{"formula": "monoclinic CdPbAsSb", "sg": "Cm, #8", "xc": "PET-OMat-S (machine-learned potential)", "average volume per atom [Å3/atom]": 34}
{"formula": "cubic Ni₆BSn₂", "sg": "Fm3̄m, #225", "xc": "r²SCAN+rVV10", "average volume per atom [Å3/atom]": 12}
{"formula": "orthorhombic AgCuAu₂Sn₂", "sg": "Cmme, #67", "xc": "PBEsol", "average volume per atom [Å3/atom]": 19}
{"formula": "tetragonal BaPt₂Al₂", "sg": "I4/mmm, #139", "xc": "PBEsol", "average volume per atom [Å3/atom]": 21}
{"formula": "Sc4Au2HgAl", "sg": "C2/m", "xc": "PET-MAD-S 1.6 (machine-learned potential)", "average volume per atom [Å3/atom]": 20}
{"formula": "AgRh5Co6Al4", "sg": "Cm", "xc": "PBEsol", "average volume per atom [Å3/atom]": 13}
{"formula": "triclinic CsInBr₃", "sg": "P1̄, #2", "xc": "PBEsol", "average volume per atom [Å3/atom]": 42}
{"formula": "tetragonal Au₄Cu", "sg": "I4/mmm, #139", "xc": "PBEsol", "average volume per atom [Å3/atom]": 16}
{"formula": "HgGaTeI", "sg": "P3m1", "xc": "rVV10", "average volume per atom [Å3/atom]": 34}
{"formula": "trigonal TiIn₃Al₄N₈", "sg": "P3m1, #156", "xc": "PET-OMat-S (machine-learned potential)", "average volume per atom [Å3/atom]": 13}
{"formula": "Ga2SiSe", "sg": "I-42d", "xc": "HSE06", "average volume per atom [Å3/atom]": 23}
{"formula": "orthorhombic PdPt₂Pb₇", "sg": "Fmm2, #42", "xc": "PBEsol", "average volume per atom [Å3/atom]": 25}
{"formula": "monoclinic ordered Mg₀.₂₅Zn₀.₇₅WN₂", "sg": "C2/m, #12", "xc": "r2SCAN", "average volume per atom [Å3/atom]": 10}
{"formula": "SnSe2", "sg": "C2/m", "expt.": "SnSe2 (P-3m1): volume = 25.64 Å³/atom (diffraction)", "xc": "MACE-MPA-0+D3(BJ) (machine-learned potential)", "average volume per atom [Å3/atom]": 26}
{"formula": "orthorhombic V₃W₃Mo₂", "sg": "Immm, #71", "xc": "PET-OMat-S (machine-learned potential)", "average volume per atom [Å3/atom]": 15}
{"formula": "tetragonal Ba₂LaRuS₂O₄", "sg": "I4/mmm, #139", "xc": "r2SCAN", "remark": "not the ground state", "average volume per atom [Å3/atom]": 20}
{"formula": "MoAl3Cu2", "sg": "Imm2", "xc": "EAM (force field)", "remark": "doubtful: it relaxed to a cell whose proportions differ from the given one's by over 8%", "average volume per atom [Å3/atom]": 16}
{"formula": "monoclinic ordered Cs₀.₅K₀.₅LiCdO₂", "sg": "Cm, #8", "xc": "SevenNet-l3i5 (machine-learned potential)", "average volume per atom [Å3/atom]": 17}
{"formula": "orthorhombic Sr₂PdLiAs₂", "sg": "Amm2, #38", "xc": "r2SCAN", "average volume per atom [Å3/atom]": 24}
{"formula": "orthorhombic La₅NiTe₂", "sg": "Pbam, #55", "xc": "PET-OMat-S (machine-learned potential)", "average volume per atom [Å3/atom]": 31}
{"formula": "orthorhombic Cs₂PbCl₂IBr", "sg": "Fmm2, #42", "xc": "r2SCAN", "average volume per atom [Å3/atom]": 43}
{"formula": "orthorhombic ordered RbAuSe₀.₅Te₀.₅", "sg": "Amm2, #38", "xc": "PET-MAD-S 1.6 (machine-learned potential)", "average volume per atom [Å3/atom]": 36}
{"formula": "Sc5Bi2Sb2Te", "sg": "C2/m", "xc": "r2SCAN", "average volume per atom [Å3/atom]": 26}
{"formula": "tetragonal YSc₂Al", "sg": "P4mm, #99", "xc": "r2SCAN", "average volume per atom [Å3/atom]": 24}
{"formula": "trigonal CoAgAl₂", "sg": "P3̄m1, #164", "xc": "PET-OMat-S (machine-learned potential)", "average volume per atom [Å3/atom]": 15}
{"formula": "Mg3PdAu5Zn3", "sg": "Imm2", "xc": "r2SCAN", "average volume per atom [Å3/atom]": 16}
{"formula": "GeO2", "sg": "C2/m", "expt.": "GeO2 (P42/mnm): volume = 9.23 Å³/atom (diffraction)", "xc": "r²SCAN+rVV10", "average volume per atom [Å3/atom]": 10}
{"formula": "monoclinic Sc₂BiSbS₄", "sg": "C2, #5", "xc": "vdW-DF-C09", "average volume per atom [Å3/atom]": 24}
{"formula": "cubic ReAl₁₂", "sg": "Im3̄, #204", "xc": "PBEsol", "average volume per atom [Å3/atom]": 16}
{"formula": "Ti3VC3N", "sg": "Cm", "xc": "r2SCAN", "average volume per atom [Å3/atom]": 10}
{"formula": "tetragonal ZnBa₂CuO₄", "sg": "P4/mmm, #123", "xc": "PBEsol", "average volume per atom [Å3/atom]": 17}
{"formula": "cubic MnRuNiGa", "sg": "F4̄3m, #216", "xc": "MACE-MPA-0 (machine-learned potential)", "average volume per atom [Å3/atom]": 13}